DFT results

Calculations on orthorhombic ordered Sn0.5Ge2.5C (Cmm2, orthorhombic) (external pressure of 4 GPa) with PET-OMat-S (machine-learned potential) yield a volume per atom of 18 Å³ per atom.
Calculations on tetragonal LuCoPO (P4/nmm, tetragonal) with r2SCAN+rVV10 yield a volume per atom of 14 Å³ per atom.
Calculations on L10 NiPt with HSEsol yield a volume per atom of 13 Å³ per atom.
Calculations on cubic Pd2AgZn (Fm-3m, cubic) (external pressure of 8 GPa) with MS2 yield a volume per atom of 14 Å³ per atom.
Calculations on hexagonal SrAg3Si2 (P6/mmm, hexagonal) with optB88-vdW yield a volume per atom of 21 Å³ per atom.
Calculations on tetragonal InGeS (P4/nmm, tetragonal) with DFT-PBEsol yield a volume per atom of 21 Å³ per atom.
With MACE-MPA-0 (machine-learned potential), we obtain for hexagonal IrCu3 (P6_3/mmc, hexagonal) a volume per atom of 13 Å³ per atom.
Calculations on monoclinic Sc5BN6 (P2/m, monoclinic) with MACE-MPA-0 (machine-learned potential) yield a volume per atom of 11 Å³ per atom.
Calculations on orthorhombic ordered Hg0.75Zn0.25Te (Amm2, orthorhombic) with DFT (r2SCAN) yield a volume per atom of 34 Å³ per atom.
With r2SCAN+D3(BJ), we obtain for orthorhombic elemental chlorine (Cmce, orthorhombic) a volume per atom of 26 Å³ per atom. Experimentally, Cl (Cmce) has a volume of 28.35 Å³/atom (100 K, diffraction).
Calculations on MgLa3Y2 (P4/mmm) (-1.5% uniaxial strain along [110]) with OFR2 yield a volume per atom of 33 Å³ per atom.
Calculations on Mo6AlGe (Pm-3) with DFT-PBEsol yield a volume per atom of 15 Å³ per atom.
Calculations on Mg4SeTe3 (R3m) (-1.6% biaxial strain in the (0001) plane) with DFT-PBEsol yield a volume per atom of 31 Å³ per atom.
With PET-OMat-S (machine-learned potential), we obtain for Hf3N4 (C2/m) a volume per atom of 13 Å³ per atom. As measured, Hf3N4 (I-43d) has a volume of 10.75 Å³/atom (diffraction).
Calculations on SrLiSb (P-6m2) with r2SCAN+SOC yield a volume per atom of 29 Å³ per atom. In experiments on SrLiSb (Pnma), the volume is 27.29 Å³/atom (diffraction).
With PET-MAD-S 1.6+D3(BJ) (machine-learned potential), we obtain for orthorhombic NaLi2Zr3Rh3Sn3 (Imm2, orthorhombic) a volume per atom of 17 Å³ per atom.
With PET-MAD-S 1.6+D3(BJ) (machine-learned potential), we obtain for orthorhombic Al2InGaN4 (Amm2, orthorhombic) a volume per atom of 12 Å³ per atom.
Calculations on Ti3W2Al (P4/mmm) with r2SCAN+SOC yield a volume per atom of 16 Å³ per atom.
Calculations on monoclinic Ba4RhAsCl2 (P2/m, monoclinic) with DFT-PBEsol yield a volume per atom of 33 Å³ per atom.
Calculations on CsSnTe3 (P-1) with DFT (r2SCAN) yield a volume per atom of 45 Å³ per atom.
Calculations on triclinic Sn5PbC4Ge2 (P1, triclinic) with BEEF-vdW yield a volume per atom of 21 Å³ per atom.
With DFT (LDA), we obtain for L12 Pd3Sn (Pm-3m, cubic) a volume per atom of 15 Å³ per atom. When Pd3Sn (Pm-3m) is measured, the volume is 15.71 Å³/atom (diffraction).
Calculations on triclinic double perovskite strontium magnesium molybdenum oxide with PET-OMAD-S (machine-learned potential) yield a volume per atom of 12 Å³ per atom. Measurements on it find a volume of 12.29 Å³/atom (diffraction).
Calculations on rhombohedral Sc4In3N7 (R3m, rhombohedral) with PET-OMat-S+D3(BJ) (machine-learned potential) yield a volume per atom of 12 Å³ per atom.